DFT results

compound & symmetry & system & method & remark & result & expt. \\
\hline
Sn2SiGe5 & Cm & +1% biaxial strain in the (001) plane & r²SCAN & - & volume 26 Å³ per atom & - \\
HfZr3Pt8 & Immm & - & PET-OMAD-S (machine-learned potential) & - & bulk modulus 193 GPa & - \\
chalcopyrite cadmium silicon arsenide & - & +3% shear, axes [110] and [001] & HSE06 & - & mean distance to the nearest neighbour 2.430 Å; shortest distance from Cd to its first shell of neighbours 2.646 Å; longest distance from Cd to its first shell of neighbours 2.657 Å & - \\
15R-zinc sulfide & - & +1.6% equibiaxial strain in (0001), other strain components zero & Stillinger-Weber (force field) & - & energy relative to the unstrained cell 4.914 meV/atom; mean in-plane stress, positive in tension 2.394 GPa & - \\
ZrNb$_5$ & Cmmm, orthorhombic & pressurized to 7.5 GPa & HISS & - & calculated band gap 0.0 eV & - \\
IrCoNi$_2$Si$_2$ & P4mm, tetragonal & - & r²SCAN & - & density 9.945 g/cm³; mean distance to the nearest neighbour 2.294 Å; lattice constant a 3.451 Å; lattice constant c 5.954 Å; mean distance from the Co site to its 13 nearest neighbours 2.695 Å & - \\
Hf$_2$TiRu$_3$Fe$_3$Ge$_3$ & Imm2, orthorhombic & - & PBEsol & - & transverse speed of sound in a polycrystal 3.091 km/s; elastic Debye temperature 431.1 K & - \\
Gd$_3$CsNa$_2$S$_6$ & C2/m, monoclinic & - & r²SCAN & without LO-TO splitting & highest zone-center phonon 282 cm⁻¹ & - \\
ZrRhPdAu & Pmmm, orthorhombic & uniaxial strain ∥ [010]: +1.6%, transverse dimensions constant & PET-MAD-S 1.6 (machine-learned potential) & without LO-TO splitting & highest zone-center phonon 182 cm⁻¹ & - \\
TaPt & P4/mmm, tetragonal & - & r²SCAN & - & elastic Debye temperature 335.0 K & - \\
Pt$_3$Al & Pm$\bar{3}$m, cubic & -2.4% (001) biaxial strain & r²SCAN & - & lowest optical phonon at the zone centre (negative if imaginary) 101.4 cm⁻¹ & - \\
Pd$_3$Cu & I4/mmm, tetragonal & - & r²SCAN & without LO-TO splitting & highest zone-center phonon 225 cm⁻¹ & - \\
Ta$_2$VCo$_2$Mo & C2/m, monoclinic & - & r²SCAN & - & mean distance from the Mo site to its 6 nearest neighbours 2.461 Å & - \\
Sc$_4$GaN$_5$ & Immm, orthorhombic & - & PET-OMAD-S (machine-learned potential) & without LO-TO splitting & highest zone-center phonon 665 cm⁻¹ & - \\
TiHfIr$_2$ & P4/mmm, tetragonal & with the lattice vectors of ScHfIr$_2$ & HSE06 & - & density of states within about 0.2 eV of the Fermi level 0.440 states/eV per atom; mean Fermi velocity 3.537 10⁵ m/s & - \\
monoclinic Hg1 Sc2 Se2 Te2 & C2, monoclinic & - & PBEsol & - & bulk modulus 21 GPa & - \\
InAl3Sb4 & R3m & - & LDA & - & volume 30 Å³ per atom & - \\
SrMgBeN2 & I4mm & - & HSE06 & - & electron effective mass 0.22 electron masses & - \\
Sc$_4$As$_3$S & Cmmm, orthorhombic & with the lattice vectors of Sc$_4$As$_3$Se & MACE-MPA-0 (machine-learned potential) & without LO-TO splitting & highest zone-center phonon 251 cm⁻¹ & - \\
MgTlInSnS$_4$ & I222, orthorhombic & - & PET-OMAD-S (machine-learned potential) & - & formation energy -0.6 eV per atom & - \\
Ca$_2$Au$_4$ZnGaIn$_2$ & C222, orthorhombic & with the lattice vectors of Ba$_2$Au$_4$ZnGaIn$_2$ & r²SCAN & - & density of states within about 0.2 eV of the Fermi level 0.484 states/eV per atom & - \\
Ag$_2$HgSiS$_3$Se & Cm, monoclinic & - & SevenNet-0 (machine-learned potential) & - & formation energy -0.3 eV per atom & - \\
K$_2$NaH$_2$F & Cm, monoclinic & - & GW (G₀W₀@r²SCAN) & - & calculated smallest direct gap 6.450 eV & - \\
FeCr2S4 & C2/m & - & r²SCAN & - & volume 14 Å³ per atom & FeCr2S4 (Fd-3m): volume 17.83 Å³/atom (diffraction) \\